Benchmark for KBrF6 (R-3)

### Lattice constant a
| source | value | notes |
|---|---|---|
| GGA-PBEsol | 7.566 Å | calculated |
| r²SCAN | 7.48 Å | calculated |
| measured | 7.445 Å | K[AsF6] type, single crystal, 100 K, single-crystal XRD |

### Highest zone-center phonon (calculated without LO-TO splitting)
| source | value | notes |
|---|---|---|
| r²SCAN | 562 cm⁻¹ | calculated |
| SevenNet-l3i5 (machine-learned potential) | 564.5 cm⁻¹ | calculated |
| r2SCAN+D4 | 564.2 cm⁻¹ | calculated |
| GGA-PBEsol | 556.3 cm⁻¹ | calculated |
| vdW-DF-C09 | 531.2 cm⁻¹ | calculated |
| measured | 566 cm⁻¹ | powder, Raman spectroscopy at room temperature |

### Lattice constant c
| source | value | notes |
|---|---|---|
| GGA-PBEsol | 7.327 Å | calculated |
| r²SCAN | 7.285 Å | calculated |
| measured | 7.287 Å | K[AsF6] type, single crystal, 100 K, single-crystal XRD |